Calculated properties

Experiment gives SrZrO3 (Pnma) a volume of 13.79 Å³/atom (diffraction). When orthorhombic strontium zirconium trioxide [Amm2] is calculated with rigid-ion Morse (force field) (remark: doubtful), the volume is 14.4 Å³ per atom.
As measured, InAu3 (Pmmn) has a volume of 17.98 Å³/atom (diffraction). When cubic InAu3 [Fm-3m] is calculated with TPSS, the volume is 18.4 Å³ per atom.
When orthorhombic SnPb2S2Se [Imm2] (uniaxial strain ε = -2% along [100]) is calculated with GGA-PBEsol, the lattice constant a is 4.087 Å, the lattice constant b is 5.925 Å, the lattice constant c is 12.69 Å, the density is 7.307 g/cm³, the mean distance to the nearest neighbour is 2.901 Å and the shortest distance from Pb to its first shell of neighbours is 2.904 Å.
When orthorhombic ZnNi2Fe [Pmmm] is calculated with r²SCAN, the density of states within about 0.2 eV of the Fermi level is 0.543 states/eV per atom, the mean Fermi velocity is 4.713 10⁵ m/s, the spin polarisation near the Fermi level is -44.15 % and the largest spin moment on one atom is 3.240 μB.
When GeBi3SbTe7 [P3m1] is calculated with HSE06@PBE (remark: doubtful: the step to a band edge, which was taken from another method's bands, may not hold here), the computed smallest direct gap is 0.550 eV.
When rhombohedral CoPtOSe [R3m] (uniaxial strain ε = +2.25% along [1-100]) is calculated with r²SCAN, the mean Fermi velocity is 4.276 10⁵ m/s.
When trigonal ordered Ga0.5Al0.5N [P3m1] (P3m1 ordered phase, 25% dissimilar pairs) is calculated with GGA-PBE, the volume is 11.2 Å³ per atom.
When In2Sc4GaN7 [Imm2] is calculated with GGA-PBE, the hole mass (harmonic mean over directions) is 0.532 m_e.
When monoclinic Si4C3Ge [Pm] ((001) plane strained biaxially by -2%) is calculated with DFT-LDA, the density of states within about 0.2 eV of the Fermi level is 0.117 states/eV per atom.
When orthorhombic ordered AlP0.25As0.5Sb0.25 [Pmm2] (keeping the Ga4PAs2Sb lattice) is calculated with GFN1-xTB (tight binding), the lowest optical phonon at the zone centre (negative if imaginary) is 45.69 cm⁻¹.
We ran GGA-PBE on hexagonal Al2LaP [P6_222] and found that its lattice constant a is 6.031 Å, its lattice constant c is 8.413 Å, its density is 4.208 g/cm³ and its mean distance to the nearest neighbour is 2.659 Å.
We ran r²SCAN on tetragonal ordered Nb0.5Ta0.5Co3 [P4/mmm] (remark: doubtful: it includes the strain energy of another functional's geometry) and found that its formation energy is -0.03 eV per atom.
We ran GGA-PBE on Ga2SbAs3 [Imm2] (on the lattice of Ga2AlAs3) and found that its computed band gap is 0.00 eV.
We ran LAK on orthorhombic Pt3CoHf2Si4 [C222] (remark: doubtful: it includes the strain energy of another functional's geometry) and found that its formation energy is -0.69 eV per atom.
We ran GGA-PBEsol on rhombohedral ordered In0.5Ga1.5O3 [R3] (uniaxial strain ε = -2.25% along [0001]) and found that its lattice constant a is 5.163 Å, its lattice constant c is 13.39 Å, its density is 6.767 g/cm³, its mean distance to the nearest neighbour is 1.952 Å, its shortest distance from O to its first shell of neighbours is 1.926 Å and its longest distance from O to its first shell of neighbours is 2.264 Å.
When orthorhombic MoNbC2 [Pmm2] is calculated with CHGNet 0.3.0 (machine-learned potential), the volume is 11.1 Å³ per atom.
When cubic GaY3P4 [Pm-3m] is calculated with r²SCAN, the bulk modulus is 86 GPa.
We ran GGA-PBEsol on tetragonal TaGaCaSrO6 [I-4] ((001) plane strained biaxially by +3.6%) and found that its computed band gap is 4.09 eV.
As measured, ZnTe (F-43m) has a band gap of 2.26 eV (bulk). We ran GW (G0W0 from LDA) on zinc blende ZnTe and found that its computed smallest direct gap is 2.062 eV.
When tetragonal Ni4CoB2Si [I4/mcm] is calculated with GGA-PBE, the largest spin moment on one atom is 0.000 μB.
When tetragonal BiFeSr2O6 [I4/mmm] is calculated with PBE+U, the volume is 13.9 Å³ per atom.
When HfO2 (P21/c) is measured, the shear modulus is 109.2 GPa (powder, sonic resonance at room temperature). When HfO2 (monoclinic, P21/c) is measured, the Young's modulus is 240 GPa (298 K). When cubic hafnium(IV) oxide [Pa-3] is calculated with r²SCAN, the shear modulus (Hill average) is 112.6 GPa, the Young's modulus (Hill average) is 294.6 GPa, the elastic constant C11 is 423.6 GPa, the elastic constant C12 is 172.3 GPa and the elastic constant C44 is 104.7 GPa.
We ran PET-OMAD-S (machine-learned potential) on tetragonal Hf2NS [P4/mmm] and found that its bulk modulus is 188 GPa.
In experiments on Au (Fm-3m), the C44 is 42 GPa (fcc), the Poisson's ratio is 0.44 (293 K), the longitudinal speed of sound is 3240 m/s, or 3.24 km/s (293 K, hard-drawn), the transverse speed of sound is 1.2 km/s (polycrystal, 295 K) and the Debye temperature is 165 K (fcc). When fcc gold is calculated with GGA-PBEsol, the elastic constant C44 is 34.90 GPa, the Poisson's ratio (Hill average) is 0.435, the longitudinal speed of sound in a polycrystal is 3.274 km/s, the transverse speed of sound in a polycrystal is 1.108 km/s and the elastic Debye temperature is 145.9 K.